DFT results

PBE predicts that Zr5Te2Se2 in C2/m (+2% biaxial strain in the (100) plane) has a DOS within ~0.2 eV of E_F of 0.619 states/eV per atom, a total energy per atom referenced to zero strain of 6.063 meV atom⁻¹ and an average in-plane stress (tensile positive) of 1.986 GPa.
PBE gives gray antimony (Sb) (+0.75% axial strain in the [0001] direction) a strain averaged over the two transverse directions of -0.131 %.
PBEsol predicts that CaTaO3 in Pm-3m has a ν_VRH of 0.369.
r2SCAN predicts that InGaTe2 in P4/mmm has a volume of 28 Å3/atom.
PBE predicts that lithium zinc phosphide in F-43m (+1% equibiaxial strain in (001)) (remark: without LO-TO splitting) has a highest phonon wavenumber at q = 0 (without LO–TO splitting) of 355 cm⁻¹. In the lab, unstrained LiZnP (F-43m) shows a highest zone-centre phonon of 363 cm⁻¹ (Raman scattering).
PBE+U predicts that Ni2AuAgF7 in Imma has a volume of 14 Å3/atom.
PBEsol predicts that LiC in Immm ((001) plane strained biaxially by +4.5%, remaining dimensions unchanged) has an avg. NN distance r_NN of 1.773 angstrom.
WC gives thallium arsenic selenide in R3m (under 3 GPa pressure) a volume of 25 Å3/atom. In the lab, Tl3AsSe3 (R3m) at ambient pressure shows a volume of 28.50 Å³/atom (diffraction).
PBE predicts that Tl2As2TiS6 in P-3 has an elastic modulus C13 of 12.83 GPa, an elastic modulus C33 of 27.44 GPa, an elastic modulus C44 of 9.15 GPa, a ν_VRH of 0.277, a polycrystalline longitudinal sound velocity of 3.094 km/s and a polycrystalline transverse sound velocity of 1.719 km/s.
r2SCAN+D3(BJ) gives beta-gallium(III) nitride (+1.5% axial strain in the [111] direction) a volume of 12 Å3/atom. Experiment gives unstrained GaN (P63mc) a volume of 11.52 Å³/atom (diffraction).
PBEsol gives TaNbCN in P3m1 (-3.6% equibiaxial strain in (10-10)) a volume of 13 Å3/atom.
PBEsol predicts that TiWCo3Al3 in P-4m2 has a ρ of 7.883 g/cm³, an avg. NN distance r_NN of 2.565 angstrom, an a-axis lattice constant of 3.627 angstrom, a lattice parameter c of 7.839 angstrom and a mean W-site bond distance (CN = 12) of 2.649 angstrom.
MACE-MPA-0 (machine-learned potential) gives lithium indium ditelluride in P4/mmm a volume of 28 Å3/atom.
PBEsol predicts that niobia in P2/m has a shortest interatomic distance involving Nb of 1.900 angstrom.
rev-vdW-DF2 gives WMoTe4 in P-6m2 (+3% equibiaxial strain in (0001)) a strain perpendicular to the (0001) plane of -1.537 %.
revPBE gives Al4PAs2Sb in Pm (remark: doubtful) a m_e* of 0.17 m_0.